DFT results

Compound  Space group  System  experiment  Functional  Remark  Result
Cu7Ni  Fm-3m  biaxially strained by -2.4% in the (001) plane, cell otherwise fixed  -  PET-OMat-S (machine-learned potential)  -  energy relative to the unstrained cell 14.50 meV/atom; mean in-plane stress, positive in tension -8.945 GPa
AsGaInSb  R3m  -  -  DFT (PBE)  -  density of states within about 0.2 eV of the Fermi level 0.069 states/eV per atom
Al5P3As2  R3m  -  -  DFT (PBEsol)  -  hole mass (harmonic mean over directions) 0.341 m_e
BaCuO3Sr  Imm2  -  -  DFT (PBE)  -  volume 16.4 Å³/atom
Ag2PbSe4Sn  I-4  [110], [001] shear strain component = +1.12%  -  DFT (PBE)  doubtful  hole mass (harmonic mean over directions) 0.740 m_e
copper difluoride (CuF2)  Pbca  +1% [100] uniaxial strain  unstrained CuF2 (P21/c): volume = 11.57 Å³/atom (diffraction)  LDA+U  -  volume 10.0 Å³/atom
FeGe2LaPt  I-4m2  -1.5% isotropic strain within the (001) plane  -  DFT (PBE)  -  strain normal to the (001) plane 1.740 %
Ag3Mn4O8  Pmmn  -  -  r2SCAN meta-GGA  -  largest spin moment on one atom 3.750 μB
Ti7SiC8  P3m1  -  -  GFN1-xTB (tight binding)  -  volume 11.3 Å³/atom
GaO6SbSr2  Fm-3m  -1% isotropic strain within the (110) plane  unstrained GaO6SbSr2 (B-site ordered tetragonal double perovskite, I4/m): band gap = 3.83 eV (powder, 300 K, diffuse reflectance)  RPBE  -  computed band gap 0.22 eV
ordered Ge0.5Sn0.5O2  Pmn2_1  -  -  HSE06@PBE  -  computed band gap 2.79 eV
BNS2Ti4  P-3m1  -  -  PET-OMat-S (machine-learned potential)  -  formation energy -1.34 eV/atom
InGa3Al2N6  P-4m2  +3% biaxial strain in the (001) plane, other dimensions held  -  DFT (PBE)  doubtful  mean electronic relative permittivity 6.430
ZrWMoC2  R3m  -  -  PET-OMat-S (machine-learned potential)  -  shear modulus (Hill average) 112.2 GPa; Young's modulus (Hill average) 287.4 GPa; elastic constant C11 384.8 GPa; elastic constant C12 119.2 GPa; elastic constant C13 146.2 GPa; elastic constant C33 374.2 GPa
CdTe3Zn2  I-4m2  [001], [110] shear strain component = +3%  -  PET-MAD-S 1.6 (machine-learned potential)  without LO-TO splitting  highest zone-center phonon frequency 185 cm-1
Li2Nb2O7Sr  I4/mmm  +1.5% [001] uniaxial strain  -  DFT (PBE)  -  hole mass (harmonic mean over directions) 1.775 m_e; energy relative to the unstrained cell 0.481 meV/atom; uniaxial stress, positive in tension 1.151 GPa